DFT results

rock-salt SrSe [Fm-3m], +6.75% shear strain between [001] and [110]
functional: PBEsol
longitudinal speed of sound in a polycrystal: 4.250 km/s
transverse speed of sound in a polycrystal: 2.495 km/s
elastic Debye temperature: 265.9 K

antifluorite disodium sulfide [No. 225], (110)-plane biaxial strain: -1.5%
functional: PBEsol
longitudinal speed of sound in a polycrystal: 5.453 km/s
transverse speed of sound in a polycrystal: 3.116 km/s
elastic Debye temperature: 365.7 K

C15 ZrMo2 [Fd-3m]
functional: PET-OMAD-S (machine-learned potential)
longitudinal speed of sound in a polycrystal: 5.099 km/s
transverse speed of sound in a polycrystal: 2.112 km/s
elastic Debye temperature: 272.5 K
expt.: longitudinal speed of sound = 5733 m/s (C15 Laves, polycrystal, sample with 5% Mo, 0.7% porosity, ultrasonic pulse-echo), transverse speed of sound = 2.762 km/s (polycrystal, 99.3% dense, ultrasonic)

cubic Pd₂ScSn [No. 225], keeping the YPd₂Sn lattice
functional: PET-OMAD-S (machine-learned potential)
longitudinal speed of sound in a polycrystal: 3.783 km/s
transverse speed of sound in a polycrystal: 1.786 km/s
elastic Debye temperature: 225.3 K
expt.: unstrained Pd2ScSn (cubic L21 Heusler, Fm-3m): Debye temperature = 277 K (ceramic, calorimetric, relaxation calorimetry)

tetragonal C₂SiTi [No. 115], (110)-plane biaxial strain: -1.6%
functional: PBEsol
longitudinal speed of sound in a polycrystal: 8.716 km/s
transverse speed of sound in a polycrystal: 3.992 km/s
elastic Debye temperature: 593.5 K

B2 RhSc [No. 221]
functional: PET-OMAD-S (machine-learned potential)
longitudinal speed of sound in a polycrystal: 5.207 km/s
transverse speed of sound in a polycrystal: 2.571 km/s
elastic Debye temperature: 340.1 K
expt.: Debye temperature = 409 K (CsCl type, calorimetric, extrapolated to 0 K)

cubic Cu₃Pt [No. 221]
functional: PET-OMAD-S (machine-learned potential)
longitudinal speed of sound in a polycrystal: 4.509 km/s
transverse speed of sound in a polycrystal: 2.144 km/s
elastic Debye temperature: 310.9 K

cubic calcium difluoride (CaF₂) [No. 225], at 16 GPa
functional: PET-OMAD-S (machine-learned potential)
longitudinal speed of sound in a polycrystal: 7.913 km/s
transverse speed of sound in a polycrystal: 3.878 km/s
elastic Debye temperature: 573.3 K
expt.: CaF2 (Fm-3m) at ambient pressure: Debye temperature = 470 K (calorimetric, fit at T near theta/2); CaF2 (fluorite, Fm-3m) at ambient pressure: longitudinal speed of sound = 6.674 km/s (295.5 K, Hill average of single-crystal constants, pulse ultrasonic), transverse speed of sound = 3.62 km/s (isotropic polycrystal average)